Simulation summary

PET-OMAD-S+D3(BJ) (machine-learned potential) predicts that AuBiAsBr (space group R3m) (remark: without LO-TO splitting) has a highest optical phonon frequency at Γ of 287 cm^-1. PBEsol predicts that W2MoN3 (space group P-6m2) (+2% biaxial strain in the (0001) plane, other dimensions held) (remark: without LO-TO splitting) has a highest optical phonon frequency at Γ of 468 cm^-1. PBEsol gives Cd2BeS3 (space group P3m1) (remark: without LO-TO splitting) a highest optical phonon frequency at Γ of 597 cm^-1. PET-MAD-S 1.6+D3(BJ) (machine-learned potential) predicts that Sc₂YAl₂N₅ (space group C2/m) (remark: without LO-TO splitting) has a highest optical phonon frequency at Γ of 697 cm^-1. PBE predicts that Y₂O₂Te (space group I4/mmm) (remark: without LO-TO splitting) has a highest optical phonon frequency at Γ of 500 cm^-1. Experiment gives ZnSe (F-43m) a highest zone-centre phonon of 207 cm⁻¹ (zincblende, Raman scattering). MACE-MPA-0 (machine-learned potential) predicts that zinc-blende ZnSe (space group F-43m) (remark: without LO-TO splitting) has a highest optical phonon frequency at Γ of 191 cm^-1. PET-MAD-S 1.6+D3(BJ) (machine-learned potential) gives NaHS (space group P21/m) (+1.8% shear strain between [001] and [010]) (remark: without LO-TO splitting) a highest optical phonon frequency at Γ of 2620 cm^-1. PBE gives GaAlP₂ (space group R3m) (remark: without LO-TO splitting) a highest optical phonon frequency at Γ of 426 cm^-1. LDA predicts that CsRbMgSe₂ (space group P4̄m2) (remark: without LO-TO splitting) has a highest optical phonon frequency at Γ of 252 cm^-1. Measurements on GeSb2Te4 (alloy, R-3m) find a highest zone-centre phonon of 172.5 cm⁻¹ (film, Raman scattering at 633 nm). LDA predicts that GeSb₂Te₄ (space group R3m) (remark: without LO-TO splitting) has a highest optical phonon frequency at Γ of 179 cm^-1. PET-MAD-S 1.6 (machine-learned potential) predicts that BaLaLi₁₀ (space group Pmmm) (remark: doubtful: it relaxed to a cell whose proportions differ from the given one's by over 8%; without LO-TO splitting) has a highest optical phonon frequency at Γ of 326 cm^-1. In experiments on unstrained BN (hexagonal, AA' stacking, P63/mmc), the highest zone-centre phonon is 1366 cm⁻¹ (Raman spectroscopy). rev-vdW-DF2 predicts that hexagonal BN (-1.6% uniaxial strain parallel to [11̄00]) (remark: without LO-TO splitting) has a highest optical phonon frequency at Γ of 1391 cm^-1. PBE gives TaNb₃As₂P₂ (space group Cm) (-0.8% uniaxial strain parallel to [010]) (remark: without LO-TO splitting) a highest optical phonon frequency at Γ of 379 cm^-1. In the lab, CuSbS2 (chalcostibite, Pnma) shows a highest zone-centre phonon of 335 cm⁻¹ (film, Raman). PET-OMAD-S (machine-learned potential) predicts that CuSbS2 (space group C2/c) (remark: without LO-TO splitting) has a highest optical phonon frequency at Γ of 350 cm^-1. PBEsol gives AgScO₂ (space group I4₁/amd) (remark: without LO-TO splitting) a highest optical phonon frequency at Γ of 457 cm^-1. PBEsol gives Zr₂CSi (space group R3̄m) (remark: without LO-TO splitting) a highest optical phonon frequency at Γ of 563 cm^-1. r2SCAN predicts that Cd₂SeTe (space group R3m) (remark: without LO-TO splitting) has a highest optical phonon frequency at Γ of 174 cm^-1. PBEsol predicts that NaLiAl₂O₄ (space group C2/m) ([001]–[010] shear strain: +1.2%) (remark: without LO-TO splitting) has a highest optical phonon frequency at Γ of 688 cm^-1. GFN1-xTB (tight binding) predicts that a free-standing 2D crystal of NbSe₂ (biaxial strain ε_∥ = +0.5%) (remark: without LO-TO splitting) has a highest optical phonon frequency at Γ of 262 cm^-1. MACE-MPA-0 (machine-learned potential) gives Pb2NbSnO6 (space group P4/mmm) (remark: without LO-TO splitting) a highest optical phonon frequency at Γ of 586 cm^-1. PBE+D3(BJ) predicts that CdHgBr₄ (space group P4̄m2) (+2% isotropic strain within the (001) plane) (remark: without LO-TO splitting) has a highest optical phonon frequency at Γ of 181 cm^-1. SevenNet-0 (machine-learned potential) gives GaAlPSb (space group Pmm2) (remark: without LO-TO splitting) a highest optical phonon frequency at Γ of 370 cm^-1. PBE gives a free-standing 2D crystal of NbWTe₄ (biaxial strain ε_∥ = +3%) (remark: without LO-TO splitting) a highest optical phonon frequency at Γ of 239 cm^-1. PBEsol gives GeSi₇ (space group Pmm2) ([100]–[010] shear strain: +4.5%) (remark: without LO-TO splitting) a highest optical phonon frequency at Γ of 503 cm^-1. PET-OMat-S+D3(BJ) (machine-learned potential) predicts that HfTiS4 (space group P-3m1) (remark: without LO-TO splitting) has a highest optical phonon frequency at Γ of 356 cm^-1. r2SCAN predicts that a free-standing 2D crystal of In₂TeSe (biaxial strain ε_∥ = +1.5%) (remark: without LO-TO splitting) has a highest optical phonon frequency at Γ of 207 cm^-1. PET-OMat-S (machine-learned potential) predicts that MnFe₂Pt₉ (space group P4/mmm) (remark: without LO-TO splitting) has a highest optical phonon frequency at Γ of 197 cm^-1. MACE-MPA-0 (machine-learned potential) gives ZrTi3O8 (space group P2/m) (remark: without LO-TO splitting) a highest optical phonon frequency at Γ of 768 cm^-1. PET-OMat-S (machine-learned potential) gives WPt (space group P4/mmm) (-3% uniaxial strain along [110]) (remark: without LO-TO splitting) a highest optical phonon frequency at Γ of 158 cm^-1. r2SCAN gives Ag₂Se (space group Pn3̄m) (remark: without LO-TO splitting) a highest optical phonon frequency at Γ of 265 cm^-1. vdW-DF-cx gives WMo (space group Cmme) (at 3 GPa) (remark: without LO-TO splitting) a highest optical phonon frequency at Γ of 265 cm^-1. PBEsol gives Sn₃HfO₈ (space group R3̄) (remark: without LO-TO splitting) a highest optical phonon frequency at Γ of 656 cm^-1.